First-principles data

Within revTPSS, WSeO6 (P4mm) (remark: doubtful) is found to have a hole mass (harmonic mean over directions) of 1.450 m_e.

LaTaSe4 (Cmc2_1) (0.5 GPa) was studied in r2SCAN, where its calculated smallest direct gap equals 0.290 eV.

When unstrained Sr2NiMoO6 (I4/m) is measured, the ordered moment is 1.88 μB (for Ni, 20 K, neutron powder diffraction). Within PBEsol, Sr2NiMoO6 (Fm-3m) (+1.5% shear strain between [001] and [110]) (remark: doubtful) is found to have a largest spin moment on one atom of 1.553 μB and an energy relative to the unstrained cell of 0.653 meV/atom.

HfZrGe2O8 (I-4) was studied in LAK, where its mean electron mass equals 1.02 electron masses.

Within PBE, WMoN2 (P-3m1) is found to have a lattice constant a of 2.859 Å, a lattice constant c of 5.745 Å, a density of 12.57 g/cm³, a mean distance to the nearest neighbour of 2.185 Å, a shortest distance from Mo to its first shell of neighbours of 2.194 Å and a longest distance from Mo to its first shell of neighbours of 2.194 Å.

K2LaNdO4 (I-4m2) was studied in PBEsol, where its density equals 5.125 g/cm³, its mean distance to the nearest neighbour equals 2.370 Å, its lattice constant a equals 5.037 Å, its lattice constant c equals 10.86 Å and its mean distance from the K site to its 4 nearest neighbours equals 2.551 Å.

A free-standing 2D crystal of HfNI (under an in-plane biaxial strain of -1%) was studied in optB88-vdW, where its calculated band gap equals 0.9 eV.

CrMoC2 (P4/mmm) (at the lattice parameters of CrTaC2) was studied in PBEsol, where its mean distance to the nearest neighbour equals 2.147 Å and its mean distance from the Mo site to its 6 nearest neighbours equals 2.156 Å.